Calculated properties

WC predicts that TmNiAs (F-43m) (remark: doubtful: the run may have ended in a false, metastable or unconverged electronic or spin state) has a DOS near EF (about ±0.2 eV) of 4.645 states/eV per atom, an avg. Fermi velocity vF of 0.437 10⁵ m/s, a spin polarization around the Fermi energy of -93.19 % and a maximum atom-resolved spin moment of 1.554 μ_B.

PBEsol predicts that InGa2N3 (P3m1) (+1.2% uniaxial strain along [1-100]) has a directional harmonic mean hole mass ⟨1/mh*⟩⁻¹ of 0.196 m_0, an E_strained − E_unstrained of 1.157 meV atom⁻¹ and an applied uniaxial stress (σ > 0 for tension) of 2.539 GPa.

PBE gives CuCr4VS8 (F-43m) (+3% biaxial strain in the (001) plane, other dimensions held) (remark: not the ground state) a maximum atom-resolved spin moment of 2.898 μ_B, an E_strained − E_unstrained of 17.77 meV atom⁻¹ and a mean biaxial stress (tension positive) of 5.233 GPa.

PBE+D3(BJ) predicts that Cd2Hg2Cl3I5 (Pmm2) (+3% biaxial strain in the (001) plane, other dimensions held) has a directional harmonic mean hole mass ⟨1/mh*⟩⁻¹ of 0.929 m_0, an E_strained − E_unstrained of 6.901 meV atom⁻¹ and a mean biaxial stress (tension positive) of 1.082 GPa.

GFN1-xTB (tight binding) predicts that rutile titania (P4_2/mnm) (+1% biaxial strain in the (001) plane) has an E_strained − E_unstrained of 1.308 meV atom⁻¹ and a mean biaxial stress (tension positive) of 2.250 GPa.

As measured, Fe3S4 (Fd-3m) has a net moment of 0.534 μB/atom (at 5 K, from the saturation magnetisation, on a powder of microcrystals). LDA+U predicts that Fe3S4 (triiron tetrasulfide) (F-43m) has a net spin moment of 0.9 μB/atom.

PBE0 gives Ge5Si3 (P3m1) (at 0.5 GPa) a calculated direct band gap of 1.607 eV.

GFN1-xTB (tight binding) predicts that Ge9Si5 (R3m) (+1.6% biaxial strain in the (0001) plane) has an E_strained − E_unstrained of 5.408 meV atom⁻¹ and a mean biaxial stress (tension positive) of 2.238 GPa.

PBEsol gives WTaGeSi3 (P4mm) (+6.75% shear strain between [100] and [001]) a mean nearest-neighbour distance of 2.601 angstrom, a distance from tantalum to the closest atom in its first coordination shell of 2.613 angstrom and a longest Ta bond length in the first coordination shell of 2.737 angstrom.

MACE-MPA-0 (machine-learned potential) gives CdSnO3 (cadmium metastannate) (R32) (remark: without LO-TO splitting) a highest-frequency Γ mode without LO–TO splitting of 600 1/cm.

PBEsol predicts that half-Heusler YNiSb (remark: doubtful: the gap is so narrow that the bands may be inverted) has an average electron effective mass of 0.76 m_0.

PBE predicts that Bi2AsPO8 (C2) has a ΔHf of -1.6 eV per atom.

PET-OMat-S (machine-learned potential) gives Sr2AlTaO6 (strontium aluminum tantalate) (C2/m) (+1.5% uniaxial strain along [010]) an average volume per atom of 12 Å3/atom.

PBE predicts that CaZn2S2Te (Imm2) has a D_calc of 3.768 g/cm³, a mean nearest-neighbour distance of 2.501 angstrom, a unit cell dimension a of 4.106 angstrom, a cell length b of 4.247 angstrom, a unit-cell parameter c of 18.32 angstrom and an average distance from the Ca site to its 4 nearest neighbors of 2.852 angstrom.

PBEsol gives MnZnO2 (P3m1) (+1.6% uniaxial strain along [1-100], other dimensions held) (remark: not the ground state) a net spin moment of 1.2 μB/atom.

LAK predicts that HfZrNbN3 (P-3m1) has a DOS near EF (about ±0.4 eV) of 0.331 states/eV per atom.

Measurements on GaAs (F-43m) find a shear modulus of 46.6 GPa. Measurements on GaAs (zincblende, F-43m) find a Young's modulus of 120 GPa. GFN1-xTB (tight binding) gives WZ gallium(III) arsenide a Hill shear modulus of 30.06 GPa, a Young's modulus (Voigt–Reuss–Hill average) of 76.48 GPa and an energy relative to zinc blende of 4.75 meV atom⁻¹.

EAM (force field) predicts that beta-nickel monoaluminide (-3% biaxial strain in the (110) plane) has an E_strained − E_unstrained of 23.54 meV atom⁻¹ and a mean biaxial stress (tension positive) of -11.96 GPa.

HSE06@PBE predicts that a sheet of Bi2Te2Se has a calculated direct band gap of 1.786 eV.

rVV10+U gives Na2MnF6 (Fm-3m) a maximum atom-resolved spin moment of 2.894 μ_B.

PBEsol gives Tl2Y2S3O (Pm) (-2% biaxial strain in the (001) plane) a directional harmonic mean hole mass ⟨1/mh*⟩⁻¹ of 0.392 m_0, an E_strained − E_unstrained of 7.104 meV atom⁻¹ and a mean biaxial stress (tension positive) of -2.388 GPa.

revPBE gives Cd2Zn3Se4Te (Imm2) (+1.5% biaxial strain in the (001) plane) a calculated direct band gap of 0.564 eV.

MS2 gives Ir3Pb (Pm-3m) (remark: doubtful) an avg. Fermi velocity vF of 2.258 10⁵ m/s.

r2SCAN gives PbMg2SeTe2 (Cm) an average electron effective mass of 0.59 m_0.

r2SCAN predicts that AlGaO3 (R32) has an average electron effective mass of 0.33 m_0.

PBE+D3 predicts that hexagonal gallium monosulfide (+4.5% biaxial strain in the (0001) plane, other dimensions held) has a lowest zone-center optical phonon frequency (negative if imaginary) of 18.40 1/cm.

LDA predicts that MgLaScO4 (I4mm) has an average electron effective mass of 0.61 m_0.

PBE gives LaYRu4Sb4 (C2/m) (+1.5% uniaxial strain along [001]) a DOS near EF (about ±0.2 eV) of 0.477 states/eV per atom, an E_strained − E_unstrained of 1.527 meV atom⁻¹ and an applied uniaxial stress (σ > 0 for tension) of 1.603 GPa.

rev-vdW-DF2 gives Ge2SSe (Pmn2_1) (+1.5% biaxial strain in the (010) plane) a longest Ge bond length in the first coordination shell of 2.599 angstrom and an out-of-plane strain ε⊥ for the (010) orientation of -0.643 %.

PBEsol gives L10 PdFe a DOS near EF (about ±0.2 eV) of 0.638 states/eV per atom, an avg. Fermi velocity vF of 4.895 10⁵ m/s, a spin polarization around the Fermi energy of -57.59 %, a Hill shear modulus of 89.60 GPa, a Young's modulus (Voigt–Reuss–Hill average) of 233.4 GPa and an elastic stiffness coefficient c11 of 364.9 GPa.

PBE+U gives Mg2Mn2Nb2O9 (P-3c1) a net spin moment of 0.0 μB/atom.

PBE predicts that Co2InBi (P2_1) (at 4 GPa) has a unit cell dimension a of 5.067 angstrom, a cell length b of 5.059 angstrom, a unit-cell parameter c of 5.119 angstrom, a D_calc of 11.19 g/cm³ and a mean nearest-neighbour distance of 2.598 angstrom.